Formula, Space group, System, Method, Remark, Result, experiment
ZrCrCSi, "R3m, no. 160", pressure: 6 GPa, PBE, doubtful, N(E) within ~0.2 eV of EF 0.493 states/eV per atom, -
TiPdZn2 intermetallic, "Fm-3m, no. 225", uniaxially strained by +1.6% along [110], revPBE, -, N(E) within ~0.2 eV of EF 0.506 states/eV per atom; mean Fermi speed 3.101 10⁵ m/s, -
ordered Ge0.25Si0.75O2, "C2/m, no. 12", -0.8% biaxial strain parallel to (001), PBEsol, -, "strain-induced change in total energy 1.782 meV atom⁻¹; average in-plane normal stress (+ tensile, − compressive) -4.008 GPa", -
AuScO2, P4/mmm, on the lattice of AuAlO2, r2SCAN, -, N(E) within ~0.2 eV of EF 0.493 states/eV per atom; mean Fermi speed 2.258 10⁵ m/s, -
manganese aluminum antimonide Mn2AlSb, "P2_1, no. 4", -1.6% biaxial strain parallel to (100), PET-OMat-S (machine-learned potential), -, "strain-induced change in total energy 4.882 meV atom⁻¹; average in-plane normal stress (+ tensile, − compressive) -3.200 GPa", -
bismuth ruthenium oxide BiRuO3, "R3c, no. 161", +2.4% axial strain along [0001] at fixed cross-section, PBEsol, -, calculated VBM–CBM gap 0.0 eV, -
MoN (molybdenum mononitride), "P6_3/mmc, no. 194", -, PBEsol, -, mass density 9.327 g/cc; avg. NN distance rNN 2.145 Å; unit cell dimension a 2.830 Å; c 11.29 Å; minimum distance from Mo to any other atom 2.130 Å, MoN (hexagonal): density 9.2 g/cm³ (298 K)
Sc2PBr3, P4/mmm, -, PBE, -, bulk modulus 54 GPa, -
Ga4PAsSb2, "Pm, no. 6", uniaxially strained by +1.2% along [100], PBE, -, volume 26 Å³ per atom, -
ordered Mg0.5Zn0.5O, "Pm, no. 6", -, PBE, -, volume 12 Å³ per atom, -
ordered Ge0.1Si0.9, "I-4, no. 82", -, GFN1-xTB (tight binding), doubtful, electron band mass 0.37 mₑ, -
WSeS (tungsten sulfide selenide), "P-6m2, no. 187", uniaxially strained by -1.5% along [11-20], PBE+D3(BJ), -, calculated VBM–CBM gap 0.6 eV, "WSeS (P3m1): optical gap 1.84 eV (film, 1 layer, photoluminescence band centre)"
Y2Ge2O5, "P-3m1, no. 164", lattice parameters set to Sc2Ge2O5 values, r2SCAN, -, calculated VBM–CBM gap 1.2 eV, -
WO3, Pbca, -, PBE, doubtful, avg. NN distance rNN 1.800 Å, -
thorium cobalt germanide ThCo2Ge2, "P4/nmm, no. 129", ISPIN = 1, PBEsol, -, volume 16 Å³ per atom, -
wurtzite aluminium phosphide, -, -, PBE, -, bulk modulus 83 GPa, AlP (F-43m): bulk modulus 95 GPa